Calculated properties

Ba$_{8}$Na$_{4}$IBr$_{3}$O$_{24}$ (space group Pm$\bar{3}$m, No. 221) was studied in diffusion Monte Carlo on cohesion (with LDA's fixed nodes, against r2SCAN), where its diffusion Monte Carlo correction to the cohesive energy equals -0.15 eV/atom.
Within r2SCAN linear response, Monte Carlo, Fe3Co3Rh2 (space group Amm2) (transition: Curie) is found to have a linear-response Curie temperature T$_{C}$ of 1825 K.
PtSO$_{4}$ (space group Im$\bar{3}$m, No. 229) was studied in r2SCAN, where its magnetization M equals 0.00 μ_B/atom.
Co$_{3}$Ge (space group P6$_{3}$/mmc, No. 194) was studied in r2SCAN, where its atomic volume equals 11.3 A^3/atom.
CuNiVMg$_{3}$ (space group F$\bar{4}$3m, No. 216) was studied in r2SCAN, where its modulus of elasticity in shear equals 49 GPa and its modulus of elasticity equals 121 GPa.
VAlO$_{3}$ (space group C2/c, No. 15) was studied in r2SCAN+U, where its maximum magnetic moment on an individual atom equals 1.55 Bohr magnetons, its saturation magnetic polarisation J$_{s}$ equals 0.00 T and its magnetic energy difference ΔE = E$_{other}$ − E$_{FM}$ (lowest-energy other order) equals -30 meV per magnetic atom.
Within G0W0 with spin-orbit coupling, LiGaGe-type ZnLiSb is found to have a theoretical band gap of 0.94 eV.
Within r2SCAN, Zn$_{2}$PtSc$_{3}$ (21$\bar{3}$2) (space group P$\bar{3}$m1, No. 164) is found to have an E$_{surf}$ of 1.50 J/m².
Ru$_{13}$Cr$_{3}$Si$_{16}$ (space group R3, No. 146) (double counting: fixed, bands: pbesol, kelvin: 600) was studied in PBEsol+DMFT at 600 K with a fixed double counting, paramagnetic, where its paramagnetic DMFT band gap equals 0.0 eV, its long-time μ$_{loc}$ (DMFT) equals 1.64 Bohr magnetons and its DMFT local moment μ$_{loc}$ (instantaneous) equals 2.43 Bohr magnetons.
As measured, Al2SiO5 (sillimanite, Pnma) has a bulk modulus of 171 GPa (with K' = 4). Within r2SCAN, Al$_{2}$SiO$_{5}$ (space group C2, No. 5) is found to have a bulk modulus K of 74 GPa.
Ti$_{6}$K$_{5}$Te$_{12}$ (space group C2/m, No. 12) was studied in r2SCAN+rVV10, where its density ρ equals 4.79 g/cm³, its decomposition energy ΔE$_{d}$ (compound minus competing phases) equals 15 meV/atom, its energy of cohesion equals 3.80 eV/atom and its density of states at the Fermi level equals 0.20 per eV per atom.
Within r2SCAN+rVV10, Mn$_{4}$CsAsTe$_{3}$ (space group Amm2, No. 38) is found to have a formation energy from the elements of -0.69 eV/atom.
RhScSrS$_{4}$ (space group Pnma, No. 62) was studied in r2SCAN, where its formation energy from the elements equals -1.69 eV/atom.
When SnSe2 (P-3m1) is measured, the volume is 25.74 Å³/atom (diffraction). Within r2SCAN+rVV10, SnSe$_{2}$ (space group Ibam, No. 72) (NM calculation) is found to have an atomic volume of 32.6 A^3/atom.
SrRu2O4 (space group P21/m) was studied in r2SCAN, where its theoretical direct band gap equals 0.72 eV.
Within r2SCAN, AlGa$_{2}$Fe (space group P$\bar{4}$2$_{1}$m, No. 113) is found to have a density ρ of 5.98 g/cm³, a decomposition energy ΔE$_{d}$ (compound minus competing phases) of -3 meV/atom and an energy of cohesion of 3.63 eV/atom.
BeZn$_{2}$O$_{3}$ (space group Cmc2$_{1}$, No. 36) was studied in r2SCAN, where its formation energy from the elements equals -2.06 eV/atom.
GeN$_{2}$ (space group I$\bar{4}$m2, No. 119) was studied in r2SCAN, where its density ρ equals 5.01 g/cm³ and its energy of cohesion equals 3.90 eV/atom.
ErY3Cu4Ge4 (space group P-3m1, No. 164) was studied in r2SCAN+rVV10, where its modulus of elasticity in shear equals 58 GPa and its modulus of elasticity equals 146 GPa.
Within r2SCAN+rVV10, Sb$_{2}$SiSe$_{5}$ (space group P2$_{1}$/c, No. 14) is found to have a density ρ of 4.94 g/cm³, a decomposition energy ΔE$_{d}$ (compound minus competing phases) of 19 meV/atom and an energy of cohesion of 3.34 eV/atom.
Mn$_{6}$Ta$_{3}$Ti$_{3}$Ge$_{5}$Si (space group Pm, No. 6) was studied in r2SCAN, where its magnetization M equals 0.90 μ_B/atom.
IrLuO$_{4}$ (space group P2/c, No. 13) was studied in r2SCAN, where its atomic volume equals 12.1 A^3/atom.
Within r2SCAN+U+rVV10, Fe$_{2}$Ge$_{2}$O$_{3}$Cl$_{8}$ (space group P$\bar{3}$, No. 147) is found to have a formation energy from the elements of -1.02 eV/atom.
CoSi$_{2}$Bi (space group Pmmn, No. 59) was studied in r2SCAN+rVV10, where its formation energy from the elements equals -0.02 eV/atom.
Within HSE06, NdS2 (space group Pnma) (remark: 4f levels left out) is found to have a theoretical direct band gap of 1.80 eV.
Within r2SCAN+rVV10, Mn2VTe5 (space group C2/m) is found to have a theoretical band gap of 0.00 eV.
Within PBEsol, MoMnN (space group Pmn2$_{1}$, No. 31) is found to have an atomic volume of 10.8 A^3/atom.
Within the learned potential PET-MAD, at its own relaxed structure and not DFT's, IrZn4 (space group C2/m) is found to have an equilibrium volume predicted by a machine-learned interatomic potential of 14.17 A^3/atom, a MLFF-predicted E$_{form}$ after MLFF relaxation of -0.204 eV/atom and a formation energy with respect to competing phases, with relaxations and energies from the same ML interatomic potential of 75 meV/atom.
Ni3Fe3O8 (space group R-3m) was studied in r2SCAN, where its atomic volume equals 10.0 A^3/atom.
Within r2SCAN, NiCuSi2 (space group Cmm2) is found to have a magnetization M of 0.00 μ_B/atom.
Within r2SCAN+rVV10, Cu4O4TeS (space group P4/mmm) is found to have an atomic volume of 13.1 A^3/atom.
Within r2SCAN+rVV10, SbS2 (space group P21) is found to have a formation energy from the elements of -0.24 eV/atom.